DFT results

- Ta<sub>3</sub>NbC<sub>4</sub> (Pmmm, #47), +1.5% uniaxial deformation along [001]: DFT (PBE) volume 11.3 Å³/atom
- CoPd<sub>2</sub>Ni<sub>3</sub> (C2, #5), -3% uniaxial deformation along [001]: DFT (PBEsol) longest distance from Ni to its first shell of neighbours 2.842 Å, mean transverse strain 1.177 %
- Ni (Fm-3m): DFT (r2SCAN) bulk modulus 221 GPa; vs measured: bulk modulus 177.3 GPa (fcc)
- KAsO<sub>2</sub> (potassium arsenite) (Pbcm, #57), under biaxial strain of +2% in the (100) plane: PBE0@PBE calculated smallest direct gap 5.975 eV
- wurtzite ZnS (P63mc), -1% biaxial strain in the (0001) plane: PET-OMat-S (machine-learned potential) volume 19.9 Å³/atom; vs measured: unstrained ZnS (P63mc): volume 19.81 Å³/atom (diffraction)
- Janus SnSSe (P3m1, #156): rev-vdW-DF2 shear modulus (Hill average) 19.77 GPa, Young's modulus (Hill average) 49.50 GPa, elastic constant C11 108.1 GPa, elastic constant C12 30.06 GPa, elastic constant C13 15.03 GPa
- hexagonal dicobalt germanide: revPBE (remark: doubtful: it includes the strain energy of another functional's geometry) energy of formation -0.01 eV/atom
- WVGe<sub>2</sub> (Pmm2, #25): DFT-LDA volume 14.5 Å³/atom
- Ge<sub>4</sub>SSe<sub>2</sub>Te (Pm, #6), -3% uniaxial deformation along [010]: rev-vdW-DF2 (remark: doubtful) mean electron mass 0.43 m_e
- Sr2TiSnO6 (I4/m), +3% uniaxial strain along [110], other dimensions held: DFT (PBE) mean distance to the nearest neighbour 2.132 Å, shortest distance from Sr to its first shell of neighbours 2.654 Å, longest distance from Sr to its first shell of neighbours 3.133 Å
- AuCu3-type ScIn<sub>3</sub>: DFT (PBEsol) volume 22.0 Å³/atom; vs measured: volume 22.18 Å³/atom (diffraction)
- SnO<sub>2</sub> (tin dioxide) (I4/m, #87): DFT (PBE) volume 15.8 Å³/atom; vs measured: SnO2 (P42/mnm): volume 11.97 Å³/atom (diffraction)
- alpha-quartz SiO2 (P3221), -1.5% uniaxial strain along [1-100]: DFT (PBEsol) mean transverse strain 0.165 %
- SeBr (selenium monobromide) (Aea2, #41), +1.6% biaxial (010) strain at constant perpendicular cell length: HSE06@PBE calculated band gap 1.66 eV
- Co<sub>4</sub>GeSi<sub>3</sub> (R3, #146), under biaxial strain of +0.75% in the (0001) plane: DFT (PBEsol) calculated band gap 0.00 eV
- CsBiF<sub>6</sub> (cesium hexafluorobismuthate) (R-3, #148): DFT-LDA lowest optical phonon at the zone centre (negative if imaginary) 80.03 cm⁻¹, mean electronic relative permittivity 2.583, long-wavelength refractive index (mean over directions) 1.607, birefringence (extraordinary less ordinary index) 0.003